Computed values

BrGe2N (No. 31), 2D form, layer number N = 1
functional: rVV10
heat of formation: -0.15 eV/atom

MgGeO3 (R32)
functional: PBE+D3(BJ)
heat of formation: -2.14 eV/atom
lab value: MgGeO3 (phase not stated): formation enthalpy = -1208.3 kJ/mol (298 K)

AsPSiZn (No. 160)
functional: PBE+D3
remark: doubtful: it includes the strain energy of another functional's geometry
heat of formation: 0.02 eV/atom

Al2InN4Y (No. 65)
functional: PET-OMat-S (machine-learned potential)
heat of formation: -0.67 eV/atom

ScMnNi2P2 (Pmc21)
functional: PBEsol
heat of formation: -0.91 eV/atom

Ni2CuSn (Ama2)
functional: PET-OMat-S (machine-learned potential)
heat of formation: -0.12 eV/atom

Rb4ClF3 (Pm-3m)
functional: SevenNet-0 (machine-learned potential)
heat of formation: -2.42 eV/atom

rutile (O2Ti)
functional: r2SCAN
remark: doubtful: it includes the strain energy of another functional's geometry
heat of formation: -3.33 eV/atom
lab value: formation enthalpy = -944 kJ/mol, or -3.261 eV/atom (rutile, 298 K)

N3NbTi2 (No. 139)
functional: LDA
remark: doubtful: it includes the strain energy of another functional's geometry
heat of formation: -2.15 eV/atom

A15 V3Ga (Pm-3n)
functional: PBEsol
remark: doubtful: it includes the strain energy of another functional's geometry
heat of formation: -0.19 eV/atom

BiNaP2Se6 (No. 4)
functional: PET-OMat-S (machine-learned potential)
heat of formation: -0.35 eV/atom

S2Sn (No. 227)
functional: PBE+D3
remark: doubtful: it includes the strain energy of another functional's geometry
heat of formation: -0.49 eV/atom
lab value: S2Sn (P-3m1): formation enthalpy = -167 kJ/mol, or -0.577 eV/atom (298 K)

Ag2CuAl (P3m1)
functional: PBE
remark: doubtful: it includes the strain energy of another functional's geometry
heat of formation: -0.01 eV/atom

2H-Si0.5Ge0.5
functional: LDA
remark: doubtful: it includes the strain energy of another functional's geometry
heat of formation: 0.03 eV/atom

willemite-II N4Si3
functional: PBE
heat of formation: -0.99 eV/atom
lab value: N4Si3 (β, P63): formation enthalpy = -827.8 kJ/mol

B8Nb3Zr (No. 191)
functional: PBE
heat of formation: -0.80 eV/atom

AsIn5N4 (No. 44)
functional: SevenNet-l3i5 (machine-learned potential)
heat of formation: 0.11 eV/atom

ordered LiGaSe1.5S0.5 (No. 8)
functional: r2SCAN
remark: doubtful: it includes the strain energy of another functional's geometry
heat of formation: -0.94 eV/atom

ordered PdGe0.5Si0.5 (No. 26)
functional: PET-OMat-S (machine-learned potential)
heat of formation: -0.47 eV/atom

CdO2Pd (No. 53)
functional: MACE-MPA-0 (machine-learned potential)
heat of formation: -0.85 eV/atom

S2Se2VW (No. 156)
functional: PBEsol
remark: doubtful: it includes the strain energy of another functional's geometry
heat of formation: -0.80 eV/atom

GeN4Si2 (No. 11)
functional: PBE
remark: doubtful
heat of formation: -0.66 eV/atom

Bi2Te3 (No. 166)
functional: PBE+D3
heat of formation: -0.26 eV/atom
lab value: formation enthalpy = -77.4 kJ/mol, or -0.16 eV/atom (298 K)

Fe3Ge6HfMn3 (No. 3)
functional: PET-OMat-S (machine-learned potential)
heat of formation: -0.27 eV/atom

orthorhombic GeS, 2D form, layer number N = 1
functional: rev-vdW-DF2
heat of formation: -0.27 eV/atom

GaLiO2 (No. 141)
functional: PBEsol
heat of formation: -2.03 eV/atom

In2AlPAs2 (Pm)
functional: PET-MAD-S 1.6 (machine-learned potential)
heat of formation: -0.44 eV/atom

AuCu3-type YSn3 (Pm-3m)
functional: WC
remark: doubtful: it includes the strain energy of another functional's geometry
heat of formation: -0.51 eV/atom
lab value: formation enthalpy = -209.2 kJ/mol (calorimetry)

B3N2P (No. 36)
functional: r2SCAN+D4
heat of formation: -0.64 eV/atom

FeGa (No. 221)
functional: PBEsol
heat of formation: -0.12 eV/atom

S3Sb2 (No. 12), 2D form, layer number N = 1
functional: PET-OMAD-S+D3(BJ) (machine-learned potential)
heat of formation: -0.28 eV/atom

Co3Pd (No. 25)
functional: LDA
heat of formation: 0.09 eV/atom